At the hybrid DFT (HSE06) level, Pb3TiO5 (P4mm) shows a calculated band gap of 2.33 eV. According to hybrid DFT (HSE06), monoclinic K2(BF4)F2 (#8) has a calculated band gap of 4.66 eV. According to DFT (r2SCAN), TiRh2Cu (P4/mmm) has a calculated band gap of 0.00 eV. According to hybrid DFT (HSE06), tetragonal NaLa3GeMo3O16 (#81) has a calculated band gap of 4.65 eV. In experiments on Zn3WN4 (Pmn21), the band gap is 4.0 eV (powder, diffuse reflectance). At the r2SCANh level, cation-ordered wurtzite Zn3WN4 shows a calculated band gap of 3.76 eV. At the hybrid DFT (HSE06) level, rhombohedral Y16Bi15WO48 (#146) shows a calculated band gap of 1.86 eV. According to hybrid DFT (HSE06), monoclinic Ba2Zr3S8 (#12) has a calculated band gap of 2.40 eV. When ZrSiO4 (I41/amd) is measured, the band gap is 6.5 eV (body-centred tetragonal, approximate). At the DD-r2SCANH with spin-orbit coupling level, zircon (ZrSiO4) shows a calculated band gap of 7.71 eV.